tetragonal Ba4Co4SiGe3 (space group I4mm, no. 107), +1% (001) biaxial strain, out-of-plane dimension fixed; DFT (r2SCAN); density of states within about 0.4 eV of the Fermi level: 0.716 states/eV per atom; energy relative to the unstrained cell: 1.689 meV/atom; mean in-plane stress, positive in tension: 1.027 GPa
Pb7SSe5Te (space group R3m), +3% uniaxial strain along [0001]; DFT (r2SCAN); lattice constant a: 4.341 Å; lattice constant c: 77.40 Å; density: 7.907 g/cm³; mean distance to the nearest neighbour: 3.094 Å; shortest distance from Se to its first shell of neighbours: 3.095 Å; longest distance from Se to its first shell of neighbours: 3.107 Å
rhombohedral Pd2Te3 (space group R-3, no. 148); MS-PBEl; volume: 24 Å³/atom
trigonal PtNi3Ge2 (space group P3m1, no. 156); DFT (LDA); density of states within about 0.4 eV of the Fermi level: 0.523 states/eV per atom
orthorhombic Sr4Pd3Sn (space group Pmm2, no. 25); HLE17; density of states within about 0.2 eV of the Fermi level: 0.570 states/eV per atom
tetragonal CrPt4Ni3 (space group I4/mmm, no. 139); DFT (PBEsol); density of states within about 0.2 eV of the Fermi level: 1.406 states/eV per atom; spin polarisation near the Fermi level: -2.28 %; largest spin moment on one atom: 2.113 μB; magnetocrystalline anisotropy (positive for an easy axis): -0.292 meV/atom; magnetocrystalline anisotropy per volume (positive for an easy axis): -3.606 MJ/m³; orbital moment of the most magnetic element: 0.077 μB
GeSi4C2 (space group R3m); DFT (PBEsol); energy of formation: 0.3 eV/atom
tetragonal BeCd4Te5 (space group I-4, no. 82); DFT (PBEsol); volume: 31 Å³/atom
hexagonal BaNi4O7 (space group P63/m, no. 176); r2SCAN+rVV10; density of states within about 0.4 eV of the Fermi level: 0.302 states/eV per atom; spin polarisation near the Fermi level: -97.87 %; largest spin moment on one atom: 1.655 μB
orthorhombic SnPbGe4Si10 (space group Amm2, no. 38), +1.5% isotropic strain within the (010) plane; r2SCANh; calculated band gap: 0.9 eV
tetragonal Pd3Al (space group I4/mmm, no. 139); MEAM (force field) (remark: without LO-TO splitting); top optical phonon: 259 cm-1
TaNO (space group C2/m), +1.6% biaxial strain in the (100) plane; DFT (PBEsol); calculated smallest direct gap: 2.308 eV; vs experimental value: unstrained TaNO (C2/m): smallest direct gap = 2.59 eV (powder, optical)
rhombohedral Ti4N3 (space group R-3m, no. 166); SCAN; density of states within about 0.2 eV of the Fermi level: 0.492 states/eV per atom
Li2BiSbS2Cl4 (space group Amm2); r2SCAN+D3(BJ); density: 4.271 g/cm³; mean distance to the nearest neighbour: 2.513 Å; lattice constant a: 9.071 Å; lattice constant b: 3.815 Å; lattice constant c: 12.37 Å; mean distance from the Li site to its 4 nearest neighbours: 2.464 Å
Ta2Co (space group I4/mcm), +3% uniaxial strain along [110], other dimensions held; DFT (PBEsol); calculated band gap: 0.0 eV; vs experimental value: unstrained Ta2Co (C16, I4/mcm): band gap = 0 eV (a metal, no gap)
monoclinic Nb4SSe6Te (space group Cm, no. 8); vdW-DF-cx; density of states within about 0.4 eV of the Fermi level: 0.724 states/eV per atom
Pd3AgCu2Au2 (space group R3m), on the lattice of Ni3AgCu2Au2; DFT (r2SCAN); calculated band gap: 0.0 eV
trigonal Pd3ZrSSe4 (space group P3m1, no. 156); rev-vdW-DF2; energy of formation: -0.5 eV/atom
monoclinic Al2SSe2 (space group Cc, no. 9); DFT (PBEsol) (remark: without LO-TO splitting); top optical phonon: 483 cm-1
monoclinic MgAg5 (space group C2/m, no. 12); r2SCAN+SOC (remark: doubtful: it includes the strain energy of another functional's geometry); energy of formation: -0.1 eV/atom
NaCl-type CuO; DFT (r2SCAN); bulk modulus: 205 GPa
cubic Co21Ga2B6 (space group Fm-3m, no. 225), at 8 GPa; DFT (PBEsol); net moment: 0.6 μB/atom
ZrTiMo2Si2 (space group Pmn21); DFT (r2SCAN); energy of formation: -0.7 eV/atom
ilmenite-type MgGeO3 (space group R-3); hybrid DFT (HSE06); lattice constant a: 4.936 Å; lattice constant c: 13.74 Å; density: 4.981 g/cm³; mean distance to the nearest neighbour: 1.891 Å; shortest distance from O to its first shell of neighbours: 1.859 Å; longest distance from O to its first shell of neighbours: 2.177 Å; vs experimental value: a = 4.933, c = 13.734 Å (ilmenite type, high-pressure phase), density = 4.97 g/cm³ (ilmenite)
rhombohedral MgAl2HfO6 (space group R3, no. 146); DFT (r2SCAN); volume: 10 Å³/atom
rhombohedral In3Ga4P4As3 (space group R3m, no. 160), -1.5% isotropic strain within the (0001) plane; SevenNet-l3i5 (machine-learned potential); volume: 24 Å³/atom
orthorhombic Fe2Rh5Si (space group Pbam, no. 55); hybrid DFT (HSE06); calculated band gap: 0.0 eV
Hg2SiGe2 (space group Cm); DFT (PBEsol); calculated band gap: 0.0 eV
monoclinic Ti3Nb2Cr2 (space group C2/m, no. 12); MACE-MPA-0 (machine-learned potential); energy of formation: 0.1 eV/atom
monoclinic HgZn4S2Te3 (space group Cm, no. 8), -0.75% isotropic strain within the (001) plane; Stillinger-Weber (force field); volume: 26 Å³/atom
tetragonal Ti5CuAl4 (space group P4/mmm, no. 123); SevenNet-l3i5 (machine-learned potential); energy of formation: -0.4 eV/atom
orthorhombic Sc3Ga2Al3P8 (space group Cmm2, no. 35), +0.8% isotropic strain within the (001) plane; DFT (LDA); hole mass (harmonic mean over directions): 1.547 m_e